compound  space group  system  functional  remark  volume [Å³ per atom]  observed
Ti4NbW3Cu4  Pmm2  -  MACE-MPA-0 (machine-learned potential)  -  15  -
C6Cl4O2  P21/c  +0.75% biaxial strain in the (001) plane  r2SCAN+rVV10  -  16  unstrained C6Cl4O2 (P21/c): volume 17.01 Å³/atom (100 K, diffraction)
Br2Cl4Rb2Te  #139  uniaxial strain ε = -0.8% along [110]  hybrid DFT (HSE06)  -  33  -
Al2CoCu6Ru3  #8  -  SevenNet-0 (machine-learned potential)  doubtful: it relaxed to a cell whose proportions differ from the given one's by over 8%  13  -
nickel digermanide  #225  -  DFT (LDA)  -  15  -
N3Ti2Zr  #139  uniaxial strain ε = -1.5% along [110]  PET-OMAD-S (machine-learned potential)  -  10  -
Ca8Ni3Pb  #6  -  PET-OMat-S (machine-learned potential)  -  31  -
NdPd2Sn2  I4/mmm  -  MACE-MPA-0 (machine-learned potential)  -  23  -
Lu2HfN2S2  I4/mmm  -  MACE-MPA-0 (machine-learned potential)  -  16  -
MgTe2Zr  #194  at p = 2 GPa  DFT-PBEsol  -  24  -
Al3Au4La  #123  -  DFT-PBEsol  -  20  -
cubic germanium monoselenide  -  at p = 2 GPa  DFT (LDA)  -  20  GeSe (Pnma) at ambient pressure: volume 22.57 Å³/atom (diffraction)
ordered Sc0.2In0.4Al0.2Ga0.2N  #8  -  SOGGA  -  13  -
Bi2Rb  #227  -  DFT (LDA)  -  35  -
Y4SiPTe2  Imma  -  DFT (LDA)  -  25  -
CoRu3Si5W  #99  -  HSE12s  -  12  -
Br6Cs2Np  #225  -  DFT-PBEsol  -  37  -
In6P3AsSb2  P3m1  +1% uniaxial strain along [0001]  OFR2  -  29  -
palladium diselenide  #227  -  HSE06+D3(BJ)  -  22  PdSe2 (Pbca): volume 21.20 Å³/atom (diffraction)
AlCuZr4  #123  -  DFT (r2SCAN)  -  20  -
Pd2Ta5  #139  uniaxial strain ε = +1.2% along [100]  DFT-PBEsol  -  17  -
ordered Mg0.2Cd0.8S0.6Te0.1Se0.3  #6  at p = 2 GPa  DFT (r2SCAN)  -  26  -
Ge2Sb2Se5  P-3m1  P-3m1 order with 43% unlike pairs  rev-vdW-DF2  -  25  -
Nb7Pb  I4/mmm  -  DFT (r2SCAN)  -  19  -
N  P63/mmc  +1% biaxial strain in the (0001) plane  DFT (LDA)  -  18  -
PtSnZn2  #36  -  MACE-MPA-0 (machine-learned potential)  -  18  -
CuGa2Hf  #63  at p = 4 GPa  DFT (r2SCAN)  -  15  -
CrRu6Sn  #123  -  DFT (r2SCAN)  -  14  -
ZrPdGe  Pnma  -  hybrid DFT (HSE06)  -  17  -
AgBr3ClGa  #1  -  DFT (r2SCAN)  -  32  -
Cu9Hg2Ge  P4/mmm  -  DFT-PBEsol  -  13  -
Pb5Se5Te  C2/m  -  GFN1-xTB (tight binding)  -  28  -